Simulation summary

We ran DFT-PBE on a neutral O vacancy (V(O)) in Cd2ZrO4 (space group Fd-3m, #227) (28-atom supercell) and found that its theoretical largest eigenvalue gap in the neighborhood of the Fermi level is 1.621 eV and its theoretical HOMO-LUMO gap is 1.621 eV.
When Sn2S3Se (space group P3m1, #156) is calculated with r²SCAN+D3(BJ), the theoretical largest eigenvalue gap in the neighborhood of the Fermi level is 0.946 eV and the theoretical HOMO-LUMO gap is 0.946 eV.
We ran DFT-PBE on a neutral Sc vacancy (V(Sc)) (site 3 of 4) in Sc4InAlN6 (space group Cm, #8) (36-atom supercell) and found that its theoretical largest eigenvalue gap in the neighborhood of the Fermi level is 1.222 eV and its theoretical HOMO-LUMO gap is 0.000 eV.
We ran DFT-PBEsol on InGa2Al3P6 (space group Cm, #8) and found that its theoretical largest eigenvalue gap in the neighborhood of the Fermi level is 1.367 eV and its theoretical HOMO-LUMO gap is 1.367 eV.
When GeSi3 (space group P-4m2) is calculated with DFT-HSE06, the theoretical largest eigenvalue gap in the neighborhood of the Fermi level is 0.979 eV and the theoretical HOMO-LUMO gap is 0.979 eV.
We ran PBE+D3(BJ) on Sb substituting for S (next to 3 Cr) in WCrS2Se2 (space group P3m1) (under -2% of biaxial strain in the (0001) plane, 1 in 8) (remark: doubtful: the moment doesn't fit the electron count, so bands are partly filled on this k-mesh) and found that its theoretical largest eigenvalue gap in the neighborhood of the Fermi level is 0.481 eV and its theoretical HOMO-LUMO gap is 0.000 eV.
When HfSe2 (space group P-3m1, #164) (biaxially strained by -1.5% in the (0001) plane) is calculated with mBJ, the theoretical largest eigenvalue gap in the neighborhood of the Fermi level is 0.719 eV and the theoretical HOMO-LUMO gap is 0.719 eV. Experiment gives unstrained HfSe2 (P-3m1) a band gap of 1.13 eV.
We ran HSEsol on a neutral N interstitial in MnTe (space group Cmc21) (32-atom cell) and found that its theoretical largest eigenvalue gap in the neighborhood of the Fermi level is 1.081 eV, its theoretical HOMO-LUMO gap is 1.081 eV, its net spin magnetic moment per cell is 1 μB and its maximum spin magnetic moment on a single atom is 4.416 μB. In the lab, undoped MnTe (P63/mmc) shows a band gap of 1.27 eV.
When MgZnO2 (space group P3m1, #156) is calculated with AM05+U, the theoretical largest eigenvalue gap in the neighborhood of the Fermi level is 2.209 eV and the theoretical HOMO-LUMO gap is 2.209 eV. Experimentally, Mg0.5Zn0.5O (alloy) has a band gap of 4.5 eV (film, metastable solid solution).
When Sc2GaAlO6 (space group R3, #146) is calculated with vdW-DF2, the theoretical largest eigenvalue gap in the neighborhood of the Fermi level is 4.833 eV and the theoretical HOMO-LUMO gap is 4.833 eV.
We ran DFT (LDA) on a neutral O vacancy (site 1 of 2) in ScSi2TaO8 (space group I-4m2) (36-atom cell) and found that its theoretical largest eigenvalue gap in the neighborhood of the Fermi level is 1.791 eV and its theoretical HOMO-LUMO gap is 1.791 eV.
When a neutral Li interstitial (Li(i)) in Ge3Si3N8 (space group P-6, #174) (28-atom supercell) is calculated with DFT-PBEsol, the theoretical largest eigenvalue gap in the neighborhood of the Fermi level is 2.715 eV and the theoretical HOMO-LUMO gap is 0.000 eV.